Calculated properties

crystal  space group  method  result  experiment
TlCu2VS4  I-4, #82  r2SCAN  heat of formation -0.68 eV/atom  -
Rb3Cd2As2F13  C2/m, #12  r2SCAN  net spin moment 0.00 μB/atom  -
In(OH)3  Cm, #8  r2SCAN+rVV10  net spin moment 0.00 μB/atom  -
InCrF3  P4/mmm, #123  r2SCAN+U  theoretical density 4.89 g/cc; ΔE vs. competing phases 155 meV/atom  -
Cs2PbF6  P-3m1  r2SCAN+rVV10  calculated electronic band gap 4.49 eV  -
antipolar orthorhombic ZrO2  -  HSE06  calculated direct band gap 5.52 eV  ZrO2 (monoclinic, P21/c): smallest direct gap 5.3 eV (electron energy loss spectroscopy)
Rh2CoIn  Fm-3m, #225  r2SCAN  heat of formation -0.16 eV/atom  -
CrHfTaO6  Fdd2, #43  PBE  maximum local magnetic moment 2.38 μ_B; saturation magnetisation μ_0M_s 0.00 T; FM stabilisation energy against the most favourable competing order -6 meV per magnetic atom  -